Simulation summary

tetragonal Ga₃As₂Sb (I4̄m2), (100) facet, 4.1 Å thick by r²SCAN+D3(BJ) (remark: doubtful: it includes the strain energy of another functional's geometry) -> γ_surf 0.6 J/m²
monoclinic ZrSnN₂Cl₂ (C2/m) by PBE+D3(BJ) -> me* 0.67 m_e
orthorhombic Fe₂W₂Ni (Cmmm) by PET-OMat-S (machine-learned potential) (remark: doubtful: the cell and its end members may not have kept one structure) -> enthalpy of mixing ΔH_mix from the Fmmm end members Fe₄Ni and W₄Ni 76.93 meV per atom
Ru5GeSi4 (R-3m), Al substituting for Si (8-fold site), 25% Al by PBE -> N(E) within ~0.4 eV of EF 0.224 states/eV per atom
rhombohedral ordered GaTe₀.₅Se₀.₅ (R3m) by PBE+D3(BJ) (remark: doubtful: the gap is so narrow that the bands may be inverted) -> me* 0.08 m_e
spinel CdAl₂S₄ by r2SCAN -> volume per atom 20 Å³ per atom [experimental value: CdAl2S4 (I-4): volume = 22.82 Å³/atom (diffraction)]
tetragonal CuPt (P4/mmm), (110) facet, 3.9 Å thick by LDA -> N(E) within ~0.2 eV of EF 1.142 states/eV per atom
monoclinic Cu₆Zn (C2/m) by PBEsol -> volume per atom 12 Å³ per atom
Si2CGe (R3m), (11-20) surface, 10.0 Å film by PBE -> WF 4.4 eV
orthorhombic Al₃PAs₂ (C222), neutral antisite Al on the As sublattice (site 1 of 3), cell size N_atoms = 24 by PBE (remark: doubtful) -> total spin magnetic moment of the cell 0.445 μB, maximum local spin moment 0.045 μB
monoclinic SnPt₂S₆ (C2/m) by r²SCAN+D3(BJ) -> volume per atom 21 Å³ per atom
monoclinic Mo₄Re (C2/m), (100) facet, 6.4 Å thick by optB88-vdW -> WF 4.0 eV
alpha-quartz SiO2 (P3221), neutral Cu interstitial, 27-atom cell by RPBE -> total spin magnetic moment of the cell 1 μB, maximum local spin moment 0.190 μB
monoclinic ZnSiO₃ (C2/m), neutral Si vacancy, cell size N_atoms = 30 by PBE -> maximum local spin moment 0.496 μB
LiCr3O8 (Pnnm), neutral Cr vacancy (4-fold site), 48-atom cell by r2SCAN (remark: not the ground state; doubtful) -> calculated widest gap in the density of states around EF 0.343 eV
monoclinic Hf₃ZrS₆Se₂ (Cm), neutral antisite S on the Se sublattice (site 2 of 2), cell size N_atoms = 24 by PBE+D3(BJ) -> mean outward relaxation of the nearest neighbours around the defect -0.026 angstrom, largest atomic shift in the host crystal 0.031 angstrom
hexagonal RbSn₃ (P6₃/mmc), (0001) facet, 5.4 Å thick by vdW-DF-cx -> E_vac − E_CBM 2.7 eV
D019 ZrNi₃ by r2SCAN -> unit-cell edge length a 5.265 angstrom, c 4.272 angstrom [experimental value: a = 5.309, c = 4.303 Å (diffraction)]
Al4P2AsSb (Cm) by PBEsol (remark: doubtful) -> me* 0.33 m_e
orthorhombic WMoC (P2₁2₁2), (010) facet, 10.5 Å thick by PBE -> WF 3.8 eV
orthorhombic ordered GaP₀.₄As₀.₆ (Imm2), (100) facet, 5.9 Å thick by HSE06@PBE -> ionization potential 5.5 eV
AgAl₃, film with its surfaces parallel to the (112̄0) planes, ca. 10 Å thick, outermost silver exchanged for zinc by PBEsol -> N(E) within ~0.2 eV of EF 0.453 states/eV per atom
rhombohedral ScGa₂AlO₆ (R3), neutral Al vacancy, cell size N_atoms = 40 by B3LYP -> calculated widest gap in the density of states around EF 3.950 eV, calculated ε(lowest unoccupied) − ε(highest occupied) 1.753 eV, total spin magnetic moment of the cell 3 μB, maximum local spin moment 0.493 μB
vacancy-ordered double perovskite Cs₂PbCl₆ by MACE-MPA-0 (machine-learned potential) -> formation energy -1.5 eV atom⁻¹
monoclinic BiSb₃Se₂Te₄ (Pm) by PBE+D3(BJ) -> formation energy -0.2 eV atom⁻¹
tetragonal ZrTi₂N₂O (I4mm) by PET-OMAD-S (machine-learned potential) -> volume per atom 10 Å³ per atom
hexagonal diamond Si (P63/mmc), (0001) surface, 12.6 Å film, hydrogen-capped by PBE -> calculated smallest direct gap 1.274 eV [experimental value: bulk Si (Fd-3m): smallest direct gap = 3.48 eV]
monoclinic ZnCdSn₂O₆ (Cm) by PBE+D3 -> formation energy -1.4 eV atom⁻¹
L12 MnPt3 (Pm-3m), (111) surface, 11.3 Å film by r2SCAN (remark: doubtful: it includes the strain energy of another functional's geometry) -> γ_surf 1.8 J/m²
SnSiGeO6 (P1) by PBE+D3(BJ) (remark: doubtful: it includes the strain energy of another functional's geometry) -> formation energy -1.9 eV atom⁻¹
alpha-SnO, 2D slab, N = 2 layers by LDA -> calculated energy gap 1.0 eV [experimental value: SnO (P4/nmm): optical gap = 4.2 eV (nanostructure, 1 layer, electron energy-loss onset)]
orthorhombic CaCl2 (Pnnm), S substituting for Cl, 12.5% S by PBE -> calculated widest gap in the density of states around EF 3.527 eV, calculated ε(lowest unoccupied) − ε(highest occupied) 0.752 eV [experimental value: undoped CaCl2 (Pnnm): band gap = 10.5 eV (single crystal, XPS and quantum yield)]